compound & symmetry & case & method & remark & result & experimental value \\
\hline
zinc-blende copper(I) fluoride & - & - & PBE+D3 & - & net magnetization 0.00 μ_B/atom & - \\
antifluorite K2O & Fm-3m & - & BLYP & - & heat of formation -1.15 eV atom⁻¹ & formation enthalpy = -361.5 kJ/mol (298 K) \\
KEuPSe4 & P2_1/m & - & DFT (PBE) & in its own antiferromagnetic order & net magnetization 0.00 μ_B/atom & - \\
CsCuS6 (cesium copper sulfide) & P-1 & - & r2SCANh & - & heat of formation -0.42 eV atom⁻¹ & - \\
herzenbergite (tin monosulfide) & - & - & HSE06+D3 & - & heat of formation -0.54 eV atom⁻¹ & formation enthalpy = -100 kJ/mol (298 K) \\
palladium(II) selenide & P4_2/mbc & - & DFT-LDA & - & calculated electronic band gap 0.15 eV & PdSe (P42/m): band gap = 0.2 eV (thermal gap) \\
spinel cobalt(II,III) oxide & - & - & AM05 & - & B0 226 GPa & bulk modulus = 190 GPa \\
potassium magnesium carbonate & R-3m & - & PBE0, Reuss's bound, as under hydrostatic pressure & - & B0 46 GPa & bulk modulus = 57 GPa (single crystal, synchrotron single-crystal XRD in a diamond-anvil cell) \\
antifluorite rubidium oxide & - & - & hybrid DFT (HSE06) & - & calculated electronic band gap 2.62 eV & - \\
Ag2MoI4O14 & C2/c & - & HSE06, corrected for spin-orbit coupling & - & calculated electronic band gap 3.54 eV & - \\
trirutile cobalt tantalate & - & - & HSE06+D3 & D3 may have made this false & calculated minimum direct band gap 3.96 eV & optical gap = 3.22 eV (taking the gap as direct, at an unstated temperature, by diffuse reflectance, on a powder) \\
molybdenum borocarbide & Cmcm & - & HSE06+D3 & - & orientation-averaged shear modulus G 233 GPa; polycrystalline Young's modulus E 580 GPa; isotropic Poisson's ratio 0.245; elastic stiffness constant C11 646 GPa; elastic stiffness constant C12 234 GPa; elastic stiffness constant C13 250 GPa & Young's modulus = 460 GPa (orthorhombic) \\
YAB (YAB) & - & - & LAK & - & sound velocity, longitudinal 9.45 km/s; transverse sound velocity vt 5.04 km/s; T_Debye 793 K & Debye temperature = 820 K (calorimetric, approximate value, from 1.5-25 K data, specific heat) \\
Bi3(TeO6)(BO3) & P6_3 & with r2SCAN cell and atomic positions & G0W0 and the Bethe-Salpeter equation, for the lowest exciton, which may be dark or indirect & estimated for the indirect exciton, with the direct one at 4.39 eV & calculated optical bandgap (Eg^opt) 4.25 eV & - \\
PbBiO2Cl & Cmcm & - & rev-vdW-DF2 & - & heat of formation -1.41 eV atom⁻¹ & - \\
phosphorus pentaselenide & P2_1/c & - & rVV10 & - & V/N 26.9 Å³ per atom & volume = 26.97 Å³/atom (295 K, diffraction) \\
cubic vanadium monoxide & - & - & DFT (PBEsol) & - & lattice parameter a 4.187 Å & a = 4.108 Å (cubic) \\
Th3P4-type La3Se4 & - & - & revPBE+D3 & - & net magnetization 0.00 μ_B/atom & - \\
MoSi2-type OsAl2 & - & - & revPBE & - & lattice parameter a 3.195 Å; unit-cell parameter c 8.376 Å & a = 3.162, c = 8.302 Å \\
CeB4 & P4/mbm & - & DFT (r2SCAN) & - & atomisation energy per atom 6.41 eV atom⁻¹ & - \\
tolbachite (copper(II) chloride) & C2/m & - & PBE0 & - & V/N 26.6 Å³ per atom & volume = 21.92 Å³/atom (diffraction) \\
Re-Al compound Re2Al & I4/mmm & - & hybrid DFT (HSE06) & - & lattice parameter a 2.986 Å; unit-cell parameter c 9.490 Å & a = 2.98, c = 9.58 Å (powder) \\
monoclinic CuF2 & P21/c & - & HSE06+D3 & in its own antiferromagnetic order & net magnetization 0.00 μ_B/atom & - \\
Pd-Pb compound Pd3Pb & Pm-3m & - & vdW-DF2 & - & V/N 19.6 Å³ per atom & volume = 16.16 Å³/atom (diffraction) \\
PbCl2-type barium iodide & - & - & RPBE & it relaxed far from the starting structure & lattice parameter a 9.094 Å; unit cell dimension b 5.678 Å; unit-cell parameter c 11.508 Å & a = 8.922, b = 5.304, c = 10.695 Å (diffraction, on the paper's own axes) \\
Hg3AsS4Br & P6_3mc & - & PBE0 & - & V/N 27.2 Å³ per atom & - \\
double perovskite barium gadolinium niobate & I4/m & - & r2SCAN+D3, with HSE06's ε∞ & - & static k value 43.0 & static permittivity = 40 (Hakki-Coleman resonator) \\
CsGeB3O7 & Pna2_1 & - & revTPSS & - & lattice parameter a 9.682 Å; unit cell dimension b 10.047 Å; unit-cell parameter c 7.059 Å & a = 9.542, b = 9.823, c = 7.009 Å (293 K, diffraction, on the paper's own axes) \\
rock-salt potassium bromide & Fm-3m & - & SCAN & - & heat of formation -1.97 eV atom⁻¹ & formation enthalpy = -393.9 kJ/mol (compiled standard enthalpy) \\
ZnB12O14(OH)10 & P21/c & - & B3LYP & - & calculated electronic band gap 8.01 eV & - \\
SrMn2As2 & P-3m1 & - & r2SCAN+D4 & - & lattice parameter a 4.305 Å; unit-cell parameter c 7.308 Å & a = 4.29, c = 7.24 Å (trigonal, corrugated honeycomb Mn layers, single crystal, 5 K, single-crystal neutron diffraction) \\
CsSc(SeO3)2 & Pnma & - & rVV10 & - & calculated electronic band gap 4.06 eV & optical gap = 5.2 eV (298 K, UV-vis diffuse reflectance) \\